Computed values

## HfTi₃Si₈ (#38), neutral V_Ti (site 2 of 2), 36-atom cell, from the pure elements
DFT (r2SCAN) results
E_f: 3.1 eV

## orthorhombic SnSe (#62)
rev-vdW-DF2 results
volume per atom: 27 Å3/atom
lab value: SnSe (Fm-3m): volume = 27.27 Å³/atom (diffraction)

## In₃P₂Sb (#156)
DFT (PBEsol) results
unit-cell parameter a: 4.297 angstrom
unit cell dimension c: 10.59 angstrom
density ρ: 5.181 g/cm3
mean nearest-neighbour (NN) spacing: 2.585 angstrom
minimum interatomic distance: 2.534 angstrom

## WGeSi (#65), (100)-oriented surface, 4.7 Å film
vdW-DF2 results
density of states N(E) averaged over approximately EF ± 0.2 eV: 0.696 states/eV per atom

## In₆Se₅S (#8)
PBE+D3(BJ) results
electron band mass: 0.08 m_e

## LiMnPO₄ (#82), (100)-oriented surface, 4.8 Å film
DFT (LDA) results
calculated band gap: 1.9 eV

## Mg₂CdZnS₄ (#160), neutral Mg_Zn, 32-atom cell, from the pure elements
vdW-DF2 results
remark: doubtful: it includes the strain energy of another functional's geometry
E_f: -1.4 eV

## MoP (P-6m2), (11-20) surface, 6.4 Å film
DFT (PBEsol) results
E_surf: 2.6 J/m^2

## HfTiO₄ (#11), (010)-oriented surface, 3.6 Å film
DFT (PBE) results
IP: 7.8 eV

## CaCN₂ (#166), (112̄0)-oriented surface, 3.7 Å film
HSE06@PBE results
calculated band gap: 4.6 eV

## YScInN₃ (#156)
DFT (PBE) results
remark: doubtful
hole conductivity effective mass (directional harmonic mean): 0.432 m_e

## Ni2In3 (P-3m1)
DFT (LDA) results
remark: doubtful: it includes the strain energy of another functional's geometry
formation energy: -0.2 eV per atom
lab value: formation enthalpy = -103.6 kJ/mol (298.15 K, experimental value quoted from Schmid)